Computed values

Calculations on Hf2CoCu (Fm-3m) with PBE yield a maximum magnetic moment on an individual atom of 0.60 Bohr magnetons, a μ_0M_s of 0.00 T, a modulus of the electron spin polarization P(E_F) of 0.0 % and an energy advantage of parallel spin alignment over the best alternative arrangement of -9 meV per magnetic atom.
With PBE, we obtain for I8N3Na9 (P-31m, No. 162) a D_calc of 3.36 g/cm3, an energy relative to competing phases of 17 meV/atom and an atomisation energy per atom of 2.83 eV atom⁻¹.
With HSE06, we obtain for GaLu3O6 (R-3, No. 148) a theoretical minimum direct band gap of 5.75 eV and a D_calc of 8.93 g/cm3.
With r²SCAN, we obtain for B2CaCo2 (Pnma, No. 62) an atomic volume of 12 Å³/atom.
With r²SCAN, we obtain for S3ScU (Cmcm, No. 63) a ΔE_f of -2.1 eV atom⁻¹.
Calculations on Cs5I4O2Sc (P-1, No. 2) with r²SCAN yield a ΔE_f of -2.1 eV atom⁻¹.
With r2SCAN+U, we obtain for Na2FeO3 (C2/m) an atomic volume of 11 Å³/atom.
With r²SCAN, we obtain for RhPd4Zn5 (P4/mmm) a B_0 of 168 GPa.
With r2SCAN+U, we obtain for CoCr3O6 (R-3, No. 148) a D_calc of 5.48 g/cm3 and an energy relative to competing phases of 47 meV/atom.
With HSE06, we obtain for KZnAs (P63/mmc) a theoretical band-gap energy of 1.2 eV.
Calculations on LiVF3 (R32) (ion: Li, by: vacancy, directions: 1) with r2SCAN+rVV10 (on a learned potential's structures, which DFT didn't relax again where its forces were small, with any size correction from that potential's own relaxations) yield a Li vacancy migration barrier of 0.70 eV.
With HSEsol, we obtain for AgCs2I3 (Pnma, No. 62) an atomic volume of 45 Å³/atom. In the lab, it shows a volume of 45.63 Å³/atom (diffraction).
Calculations on Lu2Ru3Zn3 (R-3m, No. 166) with r²SCAN yield an atomic volume of 16 Å³/atom.
With r²SCAN, we obtain for Ca3Mn2S7Tl4 (P3m1, No. 156) a D_calc of 5.05 g/cm3, an energy relative to competing phases of 24 meV/atom and an atomisation energy per atom of 3.95 eV atom⁻¹.
With r²SCAN, we obtain for lithium lanthanum orthosilicate (LiLaSiO4) (Pna2_1, No. 33) a D_calc of 4.54 g/cm3, an energy relative to competing phases of 5 meV/atom and an atomisation energy per atom of 6.30 eV atom⁻¹.
Calculations on Ba2LaO6Pa (Fm-3m, No. 225) with DD-r2SCANH with spin-orbit coupling yield a theoretical band-gap energy of 5.6 eV.